DFT results

At the GGA-PBE level, MoW2N3 (space group I4/mmm) (at 2 GPa) shows a mean density of states in a window of roughly ±0.2 eV centred on E_F of 0.310 states/eV per atom.

According to BLYP, BST50 (space group Fm-3m) (under uniaxial strain of -4.5% in the [111] direction) has a CBM effective mass of 0.55 mₑ.

At the r²SCAN level, 2H-gallium antimonide (under uniaxial strain of -1% in the [11-20] direction) (remark: doubtful: the cell may not be fully relaxed) shows an E(ε) − E(0) of 0.965 meV atom⁻¹ and a longitudinal stress in uniaxial tension (+) or compression (−) of -0.822 GPa.

At the GGA-PBE level, Cu2H (space group C2/m) (on the lattice of V2H) shows a mean density of states in a window of roughly ±0.2 eV centred on E_F of 0.191 states/eV per atom and an average Fermi velocity of 8.519 10⁵ m/s.

According to LDA, Al3P2As (space group Imm2) (remark: without LO-TO splitting) has a highest phonon wavenumber at q = 0 (without LO–TO splitting) of 437 cm⁻¹.

At the GGA-PBEsol level, TiTaNb2N4 (space group P3m1) shows a volume of 10 Å³/atom.

At the PET-OMat-S (machine-learned potential) level, Mg6S3SeTe2 (space group P3m1) (remark: without LO-TO splitting) shows a highest phonon wavenumber at q = 0 (without LO–TO splitting) of 374 cm⁻¹.

According to LDA, AgCu5Sn2 (space group Pm) ((001) biaxial strain, ε = +0.5%) has a cell parameter a of 4.853 Å, a unit-cell parameter b of 4.303 Å, a length of lattice vector c of 5.444 Å, a ρ of 9.687 g/cm³, a nearest-neighbor distance averaged over all atoms of 2.597 Å and a minimum distance from Sn to its nearest neighbors of 2.655 Å.

At the GGA-PBE level, LiAgSnSb2 (space group P-4m2) shows a mean density of states in a window of roughly ±0.2 eV centred on E_F of 0.167 states/eV per atom.

According to RPBE, Zr3C (space group P6_322) has a mean density of states in a window of roughly ±0.2 eV centred on E_F of 0.966 states/eV per atom.

At the GGA-PBE level, CaZnPt2F12 (space group P-1) (remark: doubtful) shows a CBM effective mass of 3.50 mₑ.

At the GGA-PBEsol level, tantalum pentoxide (space group Cmmm) ((001) biaxial strain, ε = -2.4%) shows a calculated minimum direct band gap of 2.664 eV. In the lab, unstrained Ta2O5 (Amm2) shows a band gap of 4.0 eV (powder, diffuse reflectance).

At the SCAN level, RuPbS4 (space group Cmmm) (keeping the RuPtS4 lattice) shows a mean density of states in a window of roughly ±0.2 eV centred on E_F of 0.733 states/eV per atom.

At the PET-MAD-S 1.6 (machine-learned potential) level, InSbTe2 (space group I4/mcm) shows a formation energy of 0.0 eV/atom.

At the GGA-PBE level, hexagonal-diamond germanium (space group P6_3/mmc) (remark: doubtful) shows a single-crystal elastic constant C44 of 36.43 GPa, a Hill-averaged Poisson ratio of 0.206, an empirical-model Hv of 6.502 GPa, a speed of sound (longitudinal, polycrystalline) of 4.796 km s⁻¹, a transverse elastic wave velocity in the polycrystal of 2.919 km s⁻¹ and a Debye temperature Θ_D from the average sound velocity of 333.4 K. As measured, Ge (Fd-3m) has a Poisson's ratio of 0.278 (close to -s12/s11, cube-axis value), a microindentation hardness of 800 kgf/mm² (single crystal), a longitudinal speed of sound of 5.41 km/s and a transverse speed of sound of 3.18 km/s (298 K, quasi-isotropic). As measured, Ge (diamond, Fd-3m) has a Debye temperature of 378 K (0 K).

At the optB88-vdW level, LiGaSSe (space group P-6m2) shows a mean density of states in a window of roughly ±0.2 eV centred on E_F of 0.401 states/eV per atom.

According to r²SCAN, Ti4MoAl3 (space group Cm) (remark: doubtful: the average over energy may be far from the value at the Fermi level itself, and can even change the other way) has a mean density of states in a window of roughly ±0.2 eV centred on E_F of 0.731 states/eV per atom.

At the HSE06@PBE level, CdHgS2 (space group P3m1) (+2.4% (10-10) biaxial strain, out-of-plane dimension fixed) shows a calculated minimum direct band gap of 0.984 eV.

According to LDA, Li2Ga (space group P6_3/mmc) has a mean density of states in a window of roughly ±0.2 eV centred on E_F of 0.347 states/eV per atom.

At the PET-OMat-S (machine-learned potential) level, WO2Se (space group P4/mmm) shows a volume of 19 Å³/atom.

At the PET-OMat-S (machine-learned potential) level, Sn2SeTe (space group R-3m) (+1.5% uniaxial strain along [1-100]) shows an E(ε) − E(0) of 0.727 meV atom⁻¹ and a longitudinal stress in uniaxial tension (+) or compression (−) of 0.520 GPa.

At the GGA-PBE level, KFeBiTaO6 (space group P4mm) shows a mean density of states in a window of roughly ±0.2 eV centred on E_F of 0.375 states/eV per atom, a DOS spin polarization near E_F of -23.58 % and a highest spin magnetic moment among all atomic sites of 3.673 μ_B.

At the GFN1-xTB (tight binding) level, Si2CGe (space group P-4m2) (under uniaxial strain of +2% in the [110] direction) shows a volume of 16 Å³/atom.

At the GGA-PBEsol level, GeSi3O8 (space group C2/m) (-0.5% biaxial strain in the (100) plane) shows a volume of 8 Å³/atom.

According to GGA-PBE, CoNiGeSi (space group Pm) (under uniaxial strain of -0.8% in the [100] direction) has a mean density of states in a window of roughly ±0.2 eV centred on E_F of 0.351 states/eV per atom, an E(ε) − E(0) of 0.237 meV atom⁻¹ and a longitudinal stress in uniaxial tension (+) or compression (−) of -0.714 GPa.

According to GGA-PBEsol, Cs2LiVS4 (space group Fddd) (under uniaxial strain of +1.2% in the [010] direction) has a CBM effective mass of 1.51 mₑ.

At the SCAN level, a two-dimensional (2D) nanosheet of BiSbSe3 (+2% in-plane biaxial strain) shows a valence band maximum below the vacuum level of 5.9 eV.

At the r²SCAN level, Na7Co3V2O12 (space group C2) shows a net spin moment of 0.1 μB per atom.

At the GGA-PBE level, orthorhombic PtSi (space group Pnma) (+0.8% uniaxial strain along [001]) shows a maximum first-shell Si–neighbour separation r_max of 2.884 Å and a ⟨ε_⊥⟩ of -0.273 %.

According to LDA, CdAg2Sn (space group F-43m) (remark: doubtful) has a mean density of states in a window of roughly ±0.2 eV centred on E_F of 0.349 states/eV per atom.

According to CHGNet 0.3.0 (machine-learned potential), BaSc2HfO6 (space group P4/mmm) has a frequency of the lowest Γ-point optical mode (negative values denote imaginary frequencies) of -197.4 cm⁻¹.

At the GGA-PBEsol level, BaPbTi2O6 (space group I4mm) (remark: doubtful) shows a CBM effective mass of 0.67 mₑ.